DFT results

compound & space group & system & observed & theory & average volume per atom [A^3/atom] \\
\hline
SbGa2AlP4 & P-4m2 & - & - & GFN1-xTB (tight binding) & 23.4 \\
PbSb2O6 (lead metaantimonate) & P-31m & at 4.5 GPa & PbSb2O6 (P-31m) at ambient pressure: volume = 14.54 Å³/atom (diffraction) & r2SCAN & 14.1 \\
Na3V6O13 & C2/m & - & - & PBE+U & 11.8 \\
Sr2TiZrO6 & I4/m & - & - & rigid-ion Morse (force field) & 13.1 \\
MnZn & Pm-3m & - & volume = 14.47 Å³/atom (diffraction) & PBEsol & 12.7 \\
Y2CdSe4 & P3m1 & at 1.5 GPa & - & PBEsol & 31.7 \\
ordered Ga0.75Al0.25P & Cm & +1.5% biaxial strain in the (001) plane & - & GFN1-xTB (tight binding) & 22.6 \\
Al2NP & P-4m2 & +2.4% biaxial strain in the (110) plane & - & r2SCAN & 15.2 \\